Calculated properties

[PBEsol] HgGa2S4 (C2) (remark: doubtful): average distance from each atom to its closest neighbor = 2.322 Å
[PBEsol] Pt1 Te1 (P42/mmc, no. 131): calculated energy band gap = 0.00 eV [experiment: Pt1 Te1 (R-3m): band gap = 0 eV (a metal, no gap)]
[PET-OMat-S (machine-learned potential)] FePtPd2Ni4 (P4mm): B0 = 170 GPa
[GFN1-xTB (tight binding)] SiC3 (P-4m2), +4.5% biaxial strain in the (001) plane: average volume per atom = 8.7 Å^3/atom
[r²SCAN] Pb2 Rh3 Te2 (R-3m, no. 166): electronic density of states near the Fermi level (within about 0.2 eV) = 0.413 states/eV per atom, shear modulus (VRH average) = 40.01 GPa, E_Hill = 102.8 GPa, C11 = 143.3 GPa, C12 = 62.85 GPa, C13 = 50.90 GPa
[PBE] ordered Zr0.5Ti0.5O2 (Cmmm, no. 65), under biaxial strain of -1% in the (001) plane: reciprocal of the direction-averaged inverse hole effective mass = 1.959 m_e, energy relative to the unstrained structure = 2.733 meV per atom, ⟨σ∥⟩ (tension positive) = -3.419 GPa
[rSCAN] WC-type niobium nitride (P-6m2, no. 187), under biaxial strain of -1% in the (0001) plane: electronic density of states near the Fermi level (within about 0.2 eV) = 0.081 states/eV per atom
[PET-OMat-S (machine-learned potential)] B2 PtTi: E_form = -0.80 eV/atom
[PBEsol] delafossite cuprous aluminate (R-3m, no. 166), +1.6% biaxial strain in (0001), no Poisson relaxation: low-frequency dielectric constant = 9.6 [experiment: unstrained CuAlO2 (R-3m): static permittivity = 5.5 (single crystal, along c, polarized infrared reflectance)]
[PBEsol] Li2 Os1 S6 Ta1 (R3, no. 146): average volume per atom = 17.2 Å^3/atom
[r²SCAN] antimony(III) telluride (Sb2Te3), 2D sheet, -2% in-plane biaxial strain: minimum optical phonon frequency ω_min at the Γ point (imaginary modes negative) = 45.79 cm-1
[PBEsol] SiGe (Pmma), +5.4% shear strain between [010] and [100]: energy relative to the unstrained structure = 8.091 meV per atom, shearing stress (τ) = 2.149 GPa
[PBEsol] CoPtSi2 (Pmc21), +2.25% biaxial strain in the (001) plane, other dimensions held: electronic density of states near the Fermi level (within about 0.2 eV) = 0.207 states/eV per atom, energy relative to the unstrained structure = 16.76 meV per atom, ⟨σ∥⟩ (tension positive) = 8.832 GPa
[revPBE] Al2 N1 P1 (R3m, no. 160), under biaxial strain of -0.75% in the (0001) plane: average volume per atom = 15.4 Å^3/atom
[MACE-MPA-0 (machine-learned potential)] Sb4S3Te3 (Immm) (remark: doubtful: it relaxed to a cell whose proportions differ from the given one's by over 8%): E_form = 0.05 eV/atom
[PBE] Al1 Ga2 Lu1 O6 (Cm, no. 8): calculated lowest direct bandgap = 2.587 eV
[HSE06] FeSi-type ruthenium monosilicide, P = 4.5 GPa (remark: doubtful: the step to a band edge, which was taken from another method's bands, may not hold here): calculated energy band gap = 0.65 eV [experiment: RuSi (P213) at ambient pressure: band gap = 0.26 eV (electrical transport)]
[LDA] 1T-platinum diselenide (P-3m1, no. 164) (remark: doubtful: it relaxed to a cell whose proportions differ from the given one's by over 8%): minimum optical phonon frequency ω_min at the Γ point (imaginary modes negative) = 165.6 cm-1
[MEAM (force field)] Co3 Pd1 (C2/m, no. 12), under biaxial strain of +1.5% in the (001) plane: average volume per atom = 12.4 Å^3/atom
[PBE] PZO (PbZrO3) (P4mm, no. 99), cell parameters taken from PbTiO3: calculated energy band gap = 2.18 eV
[PBE] Mn3 O1 Sn1 (P-4m2, no. 115): net magnetic moment μ = 0.00 Bohr magnetons per atom
[r²SCAN] Nb3TaO8 (C222), +2% biaxial strain in the (100) plane: maximum first-shell Nb–neighbour separation r_max = 2.258 Å, strain component in the direction normal to (100) = -1.418 %
[PBEsol] As2 Ca1 Hf1 (R-3m, no. 166), under biaxial strain of -1% in the (0001) plane: calculated energy band gap = 0.00 eV
[vdW-DF-cx] B1 gallium nitride (remark: doubtful: it includes the strain energy of another functional's geometry): structural energy difference relative to the P63mc form = 146.1 meV per atom